Simulation summary

orthorhombic HfSiTe₄ (Cmc2₁, no. 36), (110) face, 7.6 Å slab / HSE06 hybrid DFT / theoretical VBM–CBM gap: 0.89 eV
HfZrTi2O8 (P1) / GW (G0W0 from PBE) / theoretical VBM–CBM gap: 4.63 eV
alpha-GeSe (Pnma), sheet, 2 layers / PBE0@PBE / theoretical VBM–CBM gap: 1.93 eV [experiment: GeSe (Pnma): band gap = 1.26 eV (nanostructure, 4 layers, diffuse reflectance)]
trigonal In₂PAs (P3m1, no. 156), (11-20) face, 6.4 Å slab / HSE03 / theoretical VBM–CBM gap: 1.61 eV
trigonal HgZn₃S₄ (P3m1, no. 156), (11-20) face, 9.6 Å slab / PBE+D3(BJ) / theoretical VBM–CBM gap: 1.72 eV
monoclinic HfZrO₄ (P2₁, no. 4), (001) face, 10.4 Å slab / HSE06@PBE / theoretical VBM–CBM gap: 4.48 eV
monoclinic Ru₃Co (C2/m, no. 12), (001) face, 9.1 Å slab / DFT-LDA / theoretical VBM–CBM gap: 0.00 eV
ScRu, slab model of the (110) surface, thickness of about 9 Å, with substitution of the outermost Sc by Hf / DFT-LDA / theoretical VBM–CBM gap: 0.00 eV